According to r2SCAN, Li8In in #139 has a V/N of 19 Å³/atom.
At the PET-OMat-S (machine-learned potential) level, Co2Au3In2Bi in #25 (at 4 GPa) shows a V/N of 19 Å³/atom.
At the PET-OMat-S (machine-learned potential) level, ZnAlAsSe in #160 shows a V/N of 24 Å³/atom.
According to SevenNet-l3i5 (machine-learned potential), Al4SiC4 in #186 (-1% uniaxial strain along [0001]) has a V/N of 11 Å³/atom. When unstrained Al4SiC4 (P63mc) is measured, the volume is 11.20 Å³/atom (298 K, diffraction).
According to r2SCAN, Re3Cr2 in #123 has a V/N of 13 Å³/atom.
According to PET-OMat-S (machine-learned potential), TaPd6Zn in #123 (at 12 GPa) has a V/N of 14 Å³/atom.
At the HSE06 level, Li3TaSe4 in #121 shows a V/N of 25 Å³/atom.
According to SOGGA, Mg4AuCu2Ga in R-3m has a V/N of 16 Å³/atom.
At the PBEsol level, Mg2PbSnTe4 in #10 shows a V/N of 29 Å³/atom.
According to PET-OMat-S (machine-learned potential), PdNi2AuIn2 in #65 has a V/N of 18 Å³/atom.
At the PET-OMat-S (machine-learned potential) level, hexagonal WO3 in #191 (+2% biaxial strain in the (11-20) plane) shows a V/N of 16 Å³/atom. Experiment gives unstrained WO3 (P6/mmm) a volume of 14.99 Å³/atom (diffraction).
At the MACE-MPA-0 (machine-learned potential) level, LaPt2P in #65 shows a V/N of 20 Å³/atom.
According to PBEsol, Hf3FeIr2 in #123 has a V/N of 16 Å³/atom.
At the rVV10 level, C16H28CuN2O2 in #15 (remark: doubtful: the cell isn't fully relaxed) shows a V/N of 9 Å³/atom. Experimentally, it has a volume of 9.14 Å³/atom (173 K, diffraction).
At the HISS level, Mn2B3 in #194 shows a V/N of 8 Å³/atom.
According to PET-MAD-S 1.6 (machine-learned potential), CsPtF6 in #166 has a V/N of 18 Å³/atom.